Simulation summary

According to PET-OMat-S (machine-learned potential), zinc-blende InP (F-43m) (+2% biaxial strain in the (001) plane) has a strain-induced change in total energy of 5.126 meV per atom and an average of the two in-plane principal stresses (tension taken as positive) of 1.554 GPa.
At the GGA-PBEsol level, AgNbS3 (R-3) (R3 order with 38% unlike pairs) shows an energy relative to the ordered R3c structure of -41.88 meV per atom.
At the GGA-PBE level, the ruthenium platinum sulfide RuPtS4 (Cmmm) (at the lattice parameters of RuSnS4) shows a mean density of states in a window of roughly ±0.2 eV centred on EF of 1.118 states/eV per atom.
At the PBE+D3(BJ) level, MoSSe (P-6m2) shows a heat of formation of -0.84 eV per atom.
At the HSE06@PBE level, the indium gallium aluminum phosphide InGa2AlP4 (Pm) shows a theoretical E_gap of 2.03 eV.
According to rev-vdW-DF2, realgar (arsenic monosulfide) (shear strain of +3.6% between the [010] and [001] directions) has an average electron effective mass of 0.75 m_0.
According to r²SCAN, the tantalum indium sulfide TaInS2 (P63/mmc) has a minimum optical phonon frequency ω_min at the Γ point (imaginary modes negative) of 16.44 cm⁻¹.
According to RPBE, In2Pb intermetallic (Fm-3m) (at the lattice parameters of Mg2Pb) (remark: doubtful) has a mean density of states in a window of roughly ±0.2 eV centred on EF of 0.217 states/eV per atom.
According to GGA-PBE, WMoN (I41md) has a theoretical E_gap of 0.00 eV.
At the GGA-PBEsol level, Tl2Cu2SnS4 (Ibam) shows a heat of formation of -0.32 eV per atom.
At the HSE level, matlockite-type yttrium oxychloride (shear strain of +2.25% between the [001] and [100] directions) shows a theoretical E_gap of 6.54 eV.
At the r²SCAN level, CuAu-I ordered InGaAs2 (P-4m2) (+1.6% biaxial strain in the (001) plane) shows a strain-induced change in total energy of 3.878 meV per atom and an average of the two in-plane principal stresses (tension taken as positive) of 1.486 GPa.
At the GGA-PBEsol level, the magnesium cadmium mercury telluride MgCd2HgTe4 (Cm) shows a hole effective mass mh* harmonically averaged over directions of 0.163 m_0.
According to GLLB-SC, the gallium aluminum nitride GaAl2N3 (P3m1) ((10-10) plane strained biaxially by +1.5%) has a theoretical minimum direct band gap of 4.452 eV. In the lab, GaAl2N3 (alloy, P63mc) shows a band gap of 4.87 eV (film, optical transmittance and reflectance).
At the DFT-LDA level, SnPbSTe (Pmn21) (remark: doubtful: it includes the strain energy of another functional's geometry) shows a heat of formation of -0.36 eV per atom.
At the DFT-LDA level, platinum disulfide (Pa-3) shows a heat of formation of -0.35 eV per atom. In experiments on PtS2 (P-3m1), the formation enthalpy is -26 kcal/mol (298 K).